DFT results

1. SnGeSi$_{4}$ (space group #156): GFN1-xTB (tight binding) (remark: without LO-TO splitting) highest optical phonon frequency at Γ 427 1/cm
2. CuZnFeF$_{6}$ (space group #102): r2SCAN magnetic moment 0.56 μB per atom
3. ordered In$_{0.75}$Ga$_{0.25}$Te, 2D form, constrained to the In$_{3}$GaSe$_{4}$ lattice: LDA (remark: doubtful) ionization potential 4.65 eV
4. SnSSe (space group P2/m), +1% uniaxial strain along [001]: LDA calculated VBM–CBM gap 0.51 eV [experiment: SnSSe (alloy, P-3m1): band gap = 1.59 eV (nanostructure, diffuse reflectance)]
5. SiGeO4 (space group Cmmm): PBE length of lattice vector a 6.126 Å, lattice parameter b 6.202 Å, lattice constant c 2.801 Å, density ρ 5.141 g/cm^3, mean nearest-neighbor separation 1.823 Å
6. InFeO$_{3}$ (space group #155), under uniaxial strain of +3% in the [0001] direction, other dimensions fixed: SevenNet-0 (machine-learned potential) elastic strain energy 7.220 meV/atom, axial stress under uniaxial loading (tensile positive) 6.459 GPa
7. MoReS$_{4}$, 2D form, -1.6% in-plane biaxial strain: PW91+SOC vacuum work function 4.60 eV
8. ordered In$_{1.5}$Ga$_{0.5}$O$_{3}$ (space group #146), (0001) plane strained biaxially by -0.75%: RPBE electron effective mass 0.18 m0
9. InTe (indium monotelluride) (space group #12): PET-MAD-S 1.6+D3(BJ) (machine-learned potential) (remark: doubtful: it relaxed to a cell whose proportions differ from the given one's by over 8%; without LO-TO splitting) highest optical phonon frequency at Γ 202 1/cm
10. ZrSnTe$_{4}$, 2D form, uniaxial strain ε$_{xx}$ = +2.4%, x ∥ shortest lattice vector: r2SCAN N(E) within ~0.2 eV of E$_{F}$ 0.278 states/eV per atom
11. ordered Ge$_{2.5}$Si$_{0.5}$N$_{4}$ (space group #166), (0001) plane strained biaxially by +3%: HSE06@PBE calculated VBM–CBM gap 2.55 eV
12. ReO3-type tungsten trioxide: GW (G₀W₀@PBE) calculated VBM–CBM gap 1.06 eV [experiment: WO3 (monoclinic, P21/c): band gap = 2.61 eV (powder, UV-vis diffuse reflectance)]
13. Li$_{2}$GeS$_{3}$ (lithium metathiogermanate) (space group #9): PBE (remark: doubtful) direction-averaged hole mass m$_{h}$ (harmonic mean) 0.837 m0
14. B2 TiRu: r2SCAN+rVV10 N(E) within ~0.2 eV of E$_{F}$ 0.231 states/eV per atom, Fermi velocity averaged over the Fermi surface 7.029 10⁵ m/s, Hill-averaged shear modulus G$_{H}$ 123.0 GPa, VRH Young's modulus 315.0 GPa, elastic stiffness constant C$_{11}$ 472.5 GPa, elastic stiffness constant C$_{12}$ 122.9 GPa
15. V$_{2}$TaTiC$_{4}$ (space group #12): PET-OMat-S (machine-learned potential) bulk elastic modulus 278 GPa
16. NaCl-type aluminum antimonide: PET-MAD-S 1.6 (machine-learned potential) relative energy vs. the sphalerite-type polymorph 308.0 meV/atom
17. Ru$_{2}$B$_{3}$ (space group #194), (0001) plane strained biaxially by +1%: PET-MAD-S 1.6 (machine-learned potential) wavenumber of the lowest-lying optical phonon at the Brillouin zone centre (negative if imaginary) 105.8 1/cm
18. Cs2K3AgO2Te (space group P-4m2): HSE06@PBE calculated direct band gap 2.593 eV
19. PdCo$_{2}$Si$_{6}$ (space group #71): PBE N(E) within ~0.2 eV of E$_{F}$ 0.289 states/eV per atom
20. GeSSe (space group #24): PBE atomic volume 27.5 Å3/atom
21. HfPtS$_{4}$ (space group #10), (100) plane strained biaxially by -2.4%: rev-vdW-DF2 direction-averaged hole mass m$_{h}$ (harmonic mean) 0.591 m0, elastic strain energy 11.34 meV/atom, average in-plane stress (tensile positive) -3.726 GPa
22. InAlPAs (space group #160), (0001) plane strained biaxially by +1%: PET-OMat-S (machine-learned potential) elastic strain energy 2.036 meV/atom, average in-plane stress (tensile positive) 1.276 GPa
23. Sb$_{2}$Te$_{3}$ (antimony telluride) (space group #166), (0001) plane strained biaxially by +3%: r2SCAN+rVV10 (remark: without LO-TO splitting) highest optical phonon frequency at Γ 161 1/cm [experiment: unstrained Sb2Te3 (rhombohedral, R-3m): highest zone-centre phonon = 165 cm⁻¹ (Raman spectroscopy)]
24. Nb$_{4}$IrCu$_{3}$ (space group #123): PBEsol N(E) within ~0.2 eV of E$_{F}$ 0.751 states/eV per atom
25. Cu6Ir3Pt (space group P-6m2), -1.2% biaxial strain in the (0001) plane: PBEsol length of lattice vector a 2.616 Å, lattice constant c 21.39 Å, density ρ 15.10 g/cm^3, mean nearest-neighbor separation 2.554 Å, minimum first-shell distance around Cu 2.512 Å, longest Cu–neighbour distance in the first coordination sphere 2.640 Å
26. MnSiCO (space group Cm), +1.5% biaxial strain in the (001) plane, other dimensions held: PBE mean nearest-neighbor separation 1.870 Å, minimum first-shell distance around O 1.770 Å, longest O–neighbour distance in the first coordination sphere 1.770 Å
27. ordered HgS$_{0.25}$Se$_{0.75}$ (space group #156): PET-OMat-S (machine-learned potential) (remark: without LO-TO splitting) highest optical phonon frequency at Γ 228 1/cm
28. Ge$_{2}$In$_{2}$STe$_{4}$ (space group #8): LDA atomic volume 27.0 Å3/atom
29. HfW (space group #221): r2SCAN atomic volume 18.3 Å3/atom
30. ordered FeSn$_{0.5}$Si$_{0.5}$ (space group #187), under 3 GPa pressure: PBEsol atomic volume 14.4 Å3/atom
31. BaBi2Te4, sheet, on the lattice of PbBi2Te4: PBEsol E$_{vac}$ − E$_{CBM}$ 4.37 eV
32. AgInSn$_{2}$ (space group #187), -1% [11$\bar{2}$0] uniaxial strain: PET-OMat-S (machine-learned potential) elastic strain energy -0.085 meV/atom, axial stress under uniaxial loading (tensile positive) 0.084 GPa